Simulation summary

With r²SCAN, we obtain for K2Ti2O3Se2 in C2/m an E_f of -2.35 eV atom⁻¹.
Calculations on Li2Pb3USe6 in C2/m with r2SCAN+rVV10 yield an E_f of -1.06 eV atom⁻¹.
With r2SCAN+rVV10, we obtain for CsK2Na3Cl6 in C2/m an E_f of -2.17 eV atom⁻¹.
With r²SCAN, we obtain for SrP5 in P21/m an E_f of -0.49 eV atom⁻¹.
With r2SCAN+rVV10, we obtain for Rb3Ce2NdSe6 in C2/m an E_f of -2.02 eV atom⁻¹.
With r2SCAN+rVV10, we obtain for Rb2GdTmS4 in P-3m1 an E_f of -2.16 eV atom⁻¹.
With r2SCAN+rVV10, we obtain for Er7IrI12 in R-3 an E_f of -1.46 eV atom⁻¹.
With r²SCAN, we obtain for La2Pd4AuSi3 in P-4m2 an E_f of -0.84 eV atom⁻¹.
With r²SCAN, we obtain for SrGaO(BO3) in Pbam an E_f of -2.69 eV atom⁻¹.
With r2SCAN+rVV10, we obtain for C14H12Cl2F3NO5 in P1 an E_f of -0.52 eV atom⁻¹.
Calculations on YZn6Ga2 in P4/mmm with r²SCAN yield an E_f of -0.25 eV atom⁻¹.
With r²SCAN, we obtain for MgHf6In in P4/mmm an E_f of -0.04 eV atom⁻¹.
Calculations on TiMnPt6 in P4/mmm with r²SCAN yield an E_f of -0.75 eV atom⁻¹.
Experimentally, CsF (Fm-3m) has a formation enthalpy of -554.8 kJ/mol (298 K, thermochemical table). With r²SCAN, we obtain for CsCl-type CsF in Pm-3m an E_f of -2.78 eV atom⁻¹.
Calculations on La11Cu4Zn9 in Cmmm with r²SCAN yield an E_f of -0.27 eV atom⁻¹.
With r²SCAN, we obtain for AgGa2Al2 in R-3m an E_f of 0.08 eV atom⁻¹.
With r2SCAN+rVV10, we obtain for Na3Cr2TiTe6 in C2/m an E_f of -0.81 eV atom⁻¹.
Calculations on Ti2Ni2Zn in Immm with r²SCAN yield an E_f of -0.33 eV atom⁻¹.
With r²SCAN, we obtain for Y4Au2Zn in R-3m an E_f of -0.60 eV atom⁻¹.
With r²SCAN, we obtain for ZnAlB in P-3m1 an E_f of 0.02 eV atom⁻¹.
Calculations on VTe3 in P21/m with r2SCAN+rVV10 yield an E_f of -0.28 eV atom⁻¹.
Calculations on Rb2MoIBr5 in I4mm with r2SCAN+U+rVV10 yield an E_f of -1.25 eV atom⁻¹.
Calculations on Ag5Au3 in I-4m2 with r²SCAN yield an E_f of -0.07 eV atom⁻¹.
Calculations on SrBiGaS4 in P21/m with r2SCAN+rVV10 yield an E_f of -1.14 eV atom⁻¹.
With r²SCAN, we obtain for Mn5Rh in Cmmm an E_f of -0.20 eV atom⁻¹.
With r2SCAN+rVV10, we obtain for C2O2Cl2 in Pbca an E_f of -0.66 eV atom⁻¹.
Calculations on KEr(NH2)4 in C2/c with r²SCAN yield an E_f of -0.64 eV atom⁻¹.
With r²SCAN, we obtain for Sr2Ir3CuGa4 in P-4m2 an E_f of -0.55 eV atom⁻¹.
With r2SCAN+rVV10, we obtain for Rb3CuHg2Cl8 in P-3m1 an E_f of -1.41 eV atom⁻¹.
Calculations on K2ZnI2Br2 in Ama2 with r2SCAN+rVV10 yield an E_f of -1.44 eV atom⁻¹.
With r2SCAN+U, we obtain for Cu3Sc2(SeO3)6 in P21/c an E_f of -1.44 eV atom⁻¹.
With r²SCAN, we obtain for Mg4Ag3Zn2 in C2/m an E_f of -0.12 eV atom⁻¹.